Within DFT (r2SCAN), KOs2S6 in No. 227 is found to have a D(E) averaged from about 0.4 eV below to about 0.4 eV above E_F of 0.830 states/eV per atom.

L10 NiCu in P4/mmm (+0.5% uniaxial strain along [110]) was studied in DFT (LDA), where its volume per atom equals 10.4 Å^3/atom.

Cu2InAlO4 in P-3m1 (+1.6% biaxial strain in the (0001) plane) was studied in RPBE, where its electron effective mass m* equals 0.52 m₀.

Within DFT (PBE), ZrWO5 in No. 31 (remark: doubtful) is found to have a hole eff. mass (directional harmonic avg.) of 2.786 m₀.

Within MS2, an atomically thin sheet of SnO is found to have an electron affinity of 2.57 eV.

ordered Si0.25Ge0.75 in No. 115 ((001) in-plane biaxial strain of -2%) was studied in DFT (PBEsol), where its lattice parameter along the a axis equals 3.887 angstrom, its c equals 5.680 angstrom, its ρ equals 4.759 g/cm³, its mean NN distance equals 2.398 angstrom, its minimum distance from Ge to its nearest neighbors equals 2.388 angstrom and its longest Ge bond length in the first coordination shell equals 2.426 angstrom.

Within PET-OMat-S (machine-learned potential), PbSnSeTe in No. 123 (+2% uniaxial strain parallel to [110]) is found to have a volume per atom of 32.4 Å^3/atom.

Within DFT (PBE), Zn2MoWO8 in I-4 is found to have an electron effective mass m* of 1.11 m₀.

SiMoN2 in No. 166 was studied in MACE-MPA-0 (machine-learned potential), where its lowest zone-centre optic mode frequency (negative when imaginary) equals -43.39 cm⁻¹.

Within PET-OMat-S+D3(BJ) (machine-learned potential), Sb2Se3 in No. 62 (-3% uniaxial strain parallel to [001]) is found to have a volume per atom of 26.1 Å^3/atom. In the lab, unstrained Sb2Se3 (Pnma) shows a volume of 27.09 Å³/atom (diffraction).

Within r²SCAN+D3(BJ), Ba2PbSnO6 in No. 123 (+1% [110] uniaxial strain, lateral dimensions fixed) (remark: doubtful: the average over energy may be far from the value at the Fermi level itself, and can even change the other way) is found to have a D(E) averaged from about 0.2 eV below to about 0.2 eV above E_F of 0.192 states/eV per atom.

An atomically thin sheet of WVS4 was studied in revPBE, where its D(E) averaged from about 0.2 eV below to about 0.2 eV above E_F equals 0.501 states/eV per atom.